| Crystal | Space group | Method | Remark | Result | measured |
|---|---|---|---|---|---|
| Mn5Si3-type Zr$_{5}$Si$_{3}$ | - | r²SCAN | - | total magnetic moment per atom 0.00 μB per atom | - |
| cubic NaAc$_{3}$Se$_{4}$ | Pm$\bar{3}$m | the Boltzmann equation for a metal (on r2SCAN's electron-phonon coupling, with PBEsol's spin-orbit correction) | - | electron λ$_{mfp}$ (300 K, r2SCAN, any SOC correction applied) 11.3 nm; electron-phonon resistivity ρ$_{e}$-ph at T = 300 K 22.45 micro-ohm cm; line resistivity at 8 nm linewidth and 300 K (square cross-section, r2SCAN with any spin-orbit coupling correction) 40.3 micro-ohm cm; electron Drude lifetime τ$_{D}$ at T = 300 K from r2SCAN, with spin–orbit correction if any 12.9 fs; r2SCAN electrical resistivity anisotropy ratio (max/min, including any SOC correction) 1.00; electrical resistivity due to phonon scattering at 300 K in the direction of highest conductivity (r²SCAN plus any spin-orbit coupling correction) 22.45 micro-ohm cm | - |
| Ba2LaTaO6 | C2/m | HSE | - | total magnetic moment per atom 0.00 μB per atom | - |
| tetragonal Pd$_{2}$ThO$_{4}$ | I4$_{1}$/a | r²SCAN | - | calculated VBM–CBM gap 0.81 eV | - |
| monoclinic Ca$_{4}$AsCl$_{5}$ | C2/m | r2SCANh | without LO-TO splitting | highest-frequency Γ mode without LO–TO splitting 261 1/cm | - |
| rhombohedral ordered MgTe$_{0.5}$Se$_{0.5}$ | R3m | HSE06+D3 | - | atomic volume 28.4 Å³ per atom | - |
| alpha-cristobalite SiO$_{2}$ | - | evGW0 from r2SCAN | - | minimum vertical QP gap in eigenvalue-only self-consistent GW with fixed W (evGW0) 9.99 eV | SiO2 (P42/mnm): optical gap 8.75 eV (single crystal, 290 K, optical absorption threshold) |
| tetragonal spinel Mn$_{2}$TiO$_{4}$ | - | Meep, on r2SCAN+U with the gap of HSE06 | - | WGP extinction ratio at 365 nm 4.0 dB; wire-grid polarizer transmittance at 365 nm 88 % | - |